First-principles data

Formula  Space group  System  expt.  Method  Remark  Result
MgCdZn₂O₄  Amm2, no. 38  uniaxial [010] strain of -0.8%  -  PET-OMat-S (machine-learned potential)  without LO-TO splitting  highest-frequency Γ mode without LO–TO splitting 555 cm-1
Cd₄SSeTe₂  Pm, no. 6  -  -  PBEsol  -  lowest Γ-point phonon frequency excluding acoustic modes (imaginary reported as negative) 24.06 cm-1
B8 aluminium arsenide  -  -  -  LDA  -  D(E) averaged from about 0.2 eV below to about 0.2 eV above EF 0.214 states/eV per atom; Fermi-surface average of vF 6.410 10⁵ m/s
KI (potassium iodide)  Fm-3m, no. 225  -  volume 43.78 Å³/atom (diffraction)  PET-OMat-S (machine-learned potential)  -  average volume per atom 46.4 A^3/atom
TiSiC₂  P3m1, no. 156  uniaxial [0001] strain of +1%  -  PBEsol  doubtful  average high-frequency dielectric constant 14.23
Sb₇GaAs₈  Pm, no. 6  -  -  LDA  -  computed energy band gap 0.00 eV
Cs₂TiCl₆ (cesium titanium(IV) chloride)  Fm-3m, no. 225  at 6 GPa  -  r2SCAN  doubtful  hole eff. mass (directional harmonic avg.) 1.491 m0
ScIn₃N₄  Pm-3m, no. 221  uniaxial [111] strain of +1.2%  -  PET-MAD-S 1.6 (machine-learned potential)  -  strain-induced change in total energy 1.745 meV per atom; uniaxial normal stress (compression negative) 3.844 GPa